At the MACE-MPA-0 (machine-learned potential) level, MoO6Re (Pmm2, no. 25) (-3% uniaxial strain along [010]) shows a cell volume per atom of 14.0 A^3/atom.

At the MEAM (force field) level, Co4Cu (Cm, no. 8) shows a cell volume per atom of 11.3 A^3/atom.

According to DFT-r2SCAN, BiO3Sc (R-3c, no. 167) has a cell volume per atom of 13.1 A^3/atom. Measurements on BiO3Sc (C2) find a volume of 13.73 Å³/atom (diffraction).

According to PET-MAD-S 1.6 (machine-learned potential), InF3 (R-3c) (at 10 GPa) has a cell volume per atom of 12.2 A^3/atom. When InF3 (R-3c) at ambient pressure is measured, the volume is 15.19 Å³/atom (diffraction).

According to PET-OMAD-S (machine-learned potential), Al2O3 (Fdd2, no. 43) has a cell volume per atom of 8.4 A^3/atom. Experiment gives Al2O3 (R-3c) a volume of 8.50 Å³/atom (diffraction).

At the PET-OMat-S (machine-learned potential) level, Li2SbNbO6 (R-3) (+1% uniaxial strain along [11-20]) shows a cell volume per atom of 11.0 A^3/atom.

According to DFT-PBE, PbSi (P63mc, no. 186) has a cell volume per atom of 30.9 A^3/atom.

At the MACE-MPA-0 (machine-learned potential) level, Ba4InNbO8 (C2/m, no. 12) (+2% biaxial strain in the (100) plane) shows a cell volume per atom of 17.7 A^3/atom.

According to DFT-PBEsol, K2O6WZr (P4/mmm, no. 123) (at 6 GPa) has a cell volume per atom of 12.8 A^3/atom.

According to DFT-PBE, AuCdMgY (F-43m, no. 216) has a cell volume per atom of 21.9 A^3/atom.

At the MACE-MPA-0 (machine-learned potential) level, Mn7FeNi8 (Fmmm) (remark: doubtful: it relaxed to a cell whose proportions differ from the given one's by over 8%) shows a cell volume per atom of 12.5 A^3/atom.

According to DFT (LDA), ordered Zn0.5Hg0.5S (P3m1, no. 156) has a cell volume per atom of 21.4 A^3/atom.